LDA gives β-AlLi (ε_[110] = -1%, uniaxial) a near-Fermi-level density of states (DOS, window half-width ≈ 0.2 eV) of 0.172 states/eV per atom, an average Fermi velocity of 5.478 10⁵ m/s, an energy relative to the unstrained structure of 0.452 meV/atom and a σ_uniaxial (tensile > 0) of -1.038 GPa.

r2SCAN predicts that Ag2AlTi (space group P4mm, #99) has a volume of 16.5 Å3/atom.

revPBE gives MoSi2-type PdTi2 (space group I4/mmm, #139) ((001) in-plane biaxial strain of +1.5%) a volume of 16.7 Å3/atom. Measurements on unstrained PdTi2 (I4/mmm) find a volume of 16.00 Å³/atom (diffraction).

r2SCAN gives rock-salt TiN (space group Fm-3m) a dimensionless electron–phonon coupling λ_el-ph of 0.761 and an electronic mean free path ℓ at 300 K of 3.706 nm.

PBEsol gives rock-salt ILi a volume of 25.7 Å3/atom. In the lab, it shows a volume of 27.00 Å³/atom (diffraction).

PBEsol predicts that Zn4Se3S (space group P-43m) has a bulk elastic modulus of 68 GPa.

PBEsol predicts that Hg2Pd (space group P4/mmm, #123) has a near-Fermi-level density of states (DOS, window half-width ≈ 0.2 eV) of 0.375 states/eV per atom, an average Fermi velocity of 8.084 10⁵ m/s, a modulus of rigidity (Hill average) of 27.17 GPa, a Hill-averaged Young's modulus of 73.88 GPa, an elastic stiffness constant C11 of 140.3 GPa and an elastic stiffness constant C12 of 29.24 GPa.

revPBE predicts that white tin (Sn) ((001) in-plane biaxial strain of -2.4%) has a calculated band-gap energy of 0.00 eV. When unstrained Sn (I41/amd) is measured, the band gap is 0 eV (a metal, no gap).